Computed values

Task: estimate the HSE06 hybrid DFT result for ordered Mo0.75W0.25O3 [Cm].
Answer: strong-absorption edge at α = 10 × 10⁴ cm⁻¹ 4.121 eV, optical reflectance for 589 nm light 17.35 %, 589 nm refractive index 2.428, imaginary part of the refractive index at 589 nm 0.000, 193 nm refractive index 2.120 and imaginary part of the refractive index at 193 nm 1.669

Task: estimate the HSEsol+SOC result for Ti4TaC5 [I4/m] (on the lattice of Zr4TaC5).
Answer: calculated bandgap energy 0.00 eV

Q: What does HSE06 hybrid DFT give for Zr2SnS2Se4 [P3m1]?
A: The calculated bandgap energy is 0.91 eV.

Q: What does r2SCAN meta-GGA give for K4Pt2Te3Se [Cm] (under biaxial strain of +1.6% in the (100) plane)?
A: The longest Pt–X distance (X = first-shell neighbor) is 2.670 Å and the εzz (z normal to the (100) plane) is -1.185 %.

Task: estimate the PET-MAD-S 1.6 (machine-learned potential) result for beta-dimagnesium silicide (remark: without LO-TO splitting).
Answer: highest Γ-point phonon frequency 283 1/cm
Experimentally, it has a highest zone-centre phonon of 267 cm⁻¹ (at 300 K).

Q: What does HSE06 hybrid DFT give for In2AlGaSe4 [P1] (under biaxial strain of +0.8% in the (010) plane)?
A: The calculated lowest direct bandgap is 1.353 eV.

Q: What does r2SCAN meta-GGA give for BaAlInPo4 [P422]?
A: The strong-absorption edge at α = 10 × 10⁴ cm⁻¹ is 1.838 eV, the optical reflectance for 589 nm light is 35.26 %, the 589 nm refractive index is 3.480, the imaginary part of the refractive index at 589 nm is 1.196, the 193 nm refractive index is 1.267 and the imaginary part of the refractive index at 193 nm is 2.032.

Q: What does rev-vdW-DF2 give for orthorhombic iron diselenide?
A: The atomic volume is 16.5 Å³ per atom.
Experimentally, it has a volume of 16.51 Å³/atom (148 K, diffraction).

Q: What does DFT (PBEsol) give for lapieite (CuNiSbS3) (under biaxial strain of -1% in the (001) plane) (remark: doubtful: the gap is so narrow that the bands may be inverted)?
A: The CBM effective mass is 0.40 m0.

Task: estimate the SCAN result for K2CaPbI6 [Fm-3m].
Answer: enthalpy of formation -1.47 eV atom⁻¹

Q: What does r2SCAN meta-GGA give for TiRh2Al5 [Cm]?
A: The atomic volume is 14.8 Å³ per atom.

Task: estimate the r2SCAN+rVV10 result for CF2OS [P21/c] (-2.25% biaxial strain in (010), no Poisson relaxation).
Answer: CBM effective mass 3.08 m0

Task: estimate the DFT-LDA result for trilead tetraoxide [Pbam] (under an applied pressure of 3 GPa).
Answer: calculated lowest direct bandgap 1.557 eV

Task: estimate the HSE06 hybrid DFT result for C2Si3 [Imma].
Answer: average DOS within approximately ±0.2 eV of the Fermi level 0.116 states/eV per atom

Q: What does HSE06 hybrid DFT give for Ga2AlB2As5 [R3m] (R3m order with 30% unlike pairs)?
A: The enthalpy of formation is -0.16 eV atom⁻¹.

Task: estimate the PET-OMAD-S (machine-learned potential) result for Sc2TiNbGe2 [P-4m2] (+1.5% biaxial strain in the (001) plane).
Answer: atomic volume 18.6 Å³ per atom